Simulation summary

We ran BEEF-vdW on orthorhombic copper(II) telluride and found that its formation energy from the elements is -0.06 eV/atom. Measurements on it find a formation enthalpy of -23.5 kJ/mol (give or take 0.016, at 298 K, from the electromotive force of cells).